Computed values

When Cr3Si (space group Pm-3n, #223) is calculated with r2SCAN meta-GGA, the atomic volume is 11.4 A^3/atom. As measured, Cr3Si (Pm-3n) has a volume of 11.81 Å³/atom (diffraction).
When cubic ZnKF3 is calculated with r2SCAN meta-GGA, the effective isotropic shear modulus μ is 41.0 GPa, the isotropic modulus of elasticity E is 106 GPa, the aggregate Poisson's ratio is 0.291, the c11 is 148 GPa, the c12 is 52.9 GPa and the c13 is 52.9 GPa. In experiments on it, the shear modulus is 39.2 GPa (perovskite, 295 K, Hill average of measured single-crystal constants, ultrasonic pulse), the Poisson's ratio is 0.289 (perovskite, 295 K, Hill average of measured single-crystal constants, ultrasonic pulse), the C11 is 134.5 GPa and the C12 is 52.7 GPa.
We ran revPBE+D3 on WCoBa2O6 (space group Fm-3m, #225) and found that its E_form is -2.28 eV/atom.
We ran rev-vdW-DF2 on pyrite-type OsS2 (space group Pa-3, #205) and found that its a-axis lattice constant is 5.652 Å. As measured, it has a = 5.62 Å (erlichmanite, approximate value).